Ba2VRuO6 [P4/mmm]; DFT-PBE; lattice constant a 4.033 Å; lattice constant c 7.873 Å; density 6.777 g/cm³; mean distance to the nearest neighbour 2.133 Å; shortest distance from O to its first shell of neighbours 1.873 Å; longest distance from O to its first shell of neighbours 2.064 Å
Al2 As3 Ga4 P3 [P3m1, #156], +0.5% uniaxial strain along [11-20]; DFT-r2SCAN; lattice constant a 3.923 Å; lattice constant c 19.39 Å; density 4.167 g/cm³; mean distance to the nearest neighbour 2.398 Å; shortest distance from As to its first shell of neighbours 2.422 Å; longest distance from As to its first shell of neighbours 2.461 Å
Hf1 O6 Sr2 Ti1 [P4mm, #99], +1.5% biaxial strain in the (001) plane; DFT-PBEsol; lattice constant a 5.709 Å; lattice constant c 4.044 Å; density 6.269 g/cm³; mean distance to the nearest neighbour 2.095 Å; shortest distance from Sr to its first shell of neighbours 2.719 Å; longest distance from Sr to its first shell of neighbours 3.004 Å
In2Al2N3Sb [P3m1], -2% biaxial strain in the (0001) plane; r2SCAN+D3(BJ); lattice constant a 3.147 Å; lattice constant c 14.75 Å; density 5.873 g/cm³; mean distance to the nearest neighbour 2.058 Å; shortest distance from In to its first shell of neighbours 2.052 Å; longest distance from In to its first shell of neighbours 2.228 Å
Sc1 Se2 Tl1 [R-3m, #166]; DFT-PBEsol; lattice constant a 3.898 Å; lattice constant c 22.76 Å; density 6.776 g/cm³; mean distance to the nearest neighbour 2.832 Å [measured: a = 3.937, c = 23.194 Å (powder)]
Ti2TaNi2PdGe3 [Amm2], -1.5% biaxial strain in the (001) plane; DFT-PBEsol; lattice constant a 3.653 Å; lattice constant b 10.57 Å; lattice constant c 6.515 Å; density 9.484 g/cm³; mean distance to the nearest neighbour 2.437 Å; shortest distance from Ta to its first shell of neighbours 2.593 Å
AuAgSn8 [C222], +1.5% biaxial strain in the (001) plane; DFT-PBEsol; lattice constant a 6.603 Å; lattice constant b 11.86 Å; lattice constant c 6.435 Å; density 8.266 g/cm³; mean distance to the nearest neighbour 2.865 Å; shortest distance from Ag to its first shell of neighbours 2.869 Å
Al1 O6 Y3 [Cm, #8], -1.2% biaxial strain in the (001) plane; DFT-PBEsol; lattice constant a 13.04 Å; lattice constant b 3.415 Å; lattice constant c 6.131 Å; density 4.743 g/cm³; mean distance to the nearest neighbour 2.006 Å; shortest distance from Y to its first shell of neighbours 2.111 Å
Cd7ZnS4Te4 [R3m], +2% uniaxial strain along [0001]; DFT-PBEsol; lattice constant a 4.280 Å; lattice constant c 86.96 Å; density 5.384 g/cm³; mean distance to the nearest neighbour 2.599 Å; shortest distance from Zn to its first shell of neighbours 2.326 Å; longest distance from Zn to its first shell of neighbours 2.540 Å
Cl3 Ge1 I3 In1 Tl1 [R3m, #160], -1% biaxial strain in the (0001) plane; rev-vdW-DF2; lattice constant a 7.519 Å; lattice constant c 17.57 Å; density 5.090 g/cm³; mean distance to the nearest neighbour 2.719 Å; shortest distance from Ge to its first shell of neighbours 2.334 Å; longest distance from Ge to its first shell of neighbours 2.334 Å
Co4 Dy13 Mg7 [R3m, #160]; DFT-PBE; lattice constant a 9.501 Å; lattice constant c 23.18 Å
α-cobalt metal, started as hcp; DFT-PBE; lattice constant a 2.488 Å; lattice constant c 4.024 Å; density 9.072 g/cm³; mean distance to the nearest neighbour 2.472 Å; shortest distance from Co to another atom 2.472 Å [measured: a = 2.507, c = 4.069 Å (hexagonal), density = 8.9 g/cm³ (α, hexagonal)]